Computed values

Calculations on tetragonal ZrO2 (P42/nmc, no. 137) ((001) biaxial strain, ε_∥ = -1.5%, ε_⊥ = 0) with DFT (PBEsol) yield a static dielectric constant of 36.0. Experiment gives unstrained ZrO2 (tetragonal, P42/nmc) a static permittivity of 26 (ceramic, 298 K, at 100 kHz). With DFT (PBEsol), we obtain for hexagonal Ta4V2C3N3 (P-62m, no. 189) a volume of 10.2 Å³ per atom. With DFT (PBE), we obtain for rhombohedral ordered Na0.5Li0.5TaS3 (R3, no. 146) a volume of 20.6 Å³ per atom. With DFT (PBEsol), we obtain for CdZnS2 (Cm) a hole mass (harmonic mean over directions) of 0.320 m_e. Calculations on Ga2AlP3 (P3m1) with DFT (PBE) (remark: doubtful) yield an electron effective mass of 0.19 electron masses. Calculations on monoclinic ordered ThPSe0.5S0.5 (P21/m, no. 11) (pressurized to 1 GPa) with MACE-MPA-0 (machine-learned potential) yield a volume of 21.9 Å³ per atom. With DFT (PBE), we obtain for orthorhombic Hf2TiN3 (Immm, no. 71) (ε_biax = -1.6% in the (001) plane) a lattice constant a of 3.107 Å, a lattice constant b of 4.383 Å, a lattice constant c of 9.567 Å, a density of 11.39 g/cm³, a mean distance to the nearest neighbour of 2.191 Å and a shortest distance from Hf to its first shell of neighbours of 2.191 Å. Calculations on rhombohedral MnPSe3 (R-3, no. 148) (pressurized to 2 GPa) with DFT-LDA yield a largest spin moment on one atom of 3.967 μB. In the lab, MnPSe3 (layered rhombohedral, R-3) at ambient pressure shows an ordered moment of 4.666 μB (powder, for Mn, 15 K, neutron magnetic PDF).